GGA-PBE predicts that wurtzite LiF in P63mc (+1% biaxial strain in the (11-20) plane) has a calculated band gap of 7.74 eV. Experiment gives unstrained LiF (Fm-3m) a band gap of 13.7 eV (single crystal, optical absorption).

BLYP gives Ni2Cu3Al3 in P4mm (at 5 gigapascals) a density of states within about 0.2 eV of the Fermi energy of 0.379 states/eV per atom.

SCAN gives ZrBeSi in P63/mmc an average volume per atom of 14.5 Å³ per atom.

GGA-PBE predicts that PtNi3Si4 in Pmc21 (ε_biax = -1.5% in the (001) plane) has an average volume per atom of 12.8 Å³ per atom.

GGA-PBEsol gives NbO2 in I41/amd an average volume per atom of 11.6 Å³ per atom. When NbO2 (I41/a) is measured, the volume is 11.72 Å³/atom (diffraction).

GGA-PBE predicts that AlB2N3 in Fmm2 (remark: doubtful) has a hole effective mass m_h* harmonically averaged over directions of 1.019 m₀.

GGA-PBE predicts that B2 WMo in Pm-3m (+1.5% biaxial strain in the (001) plane) has a lowest zone-center optical phonon frequency (negative if imaginary) of 172.3 cm-1.

DFT-LDA gives ordered PtGe0.25Si0.75 in P21/m (remark: doubtful: it includes the strain energy of another functional's geometry) an enthalpy of formation of -0.66 eV per atom.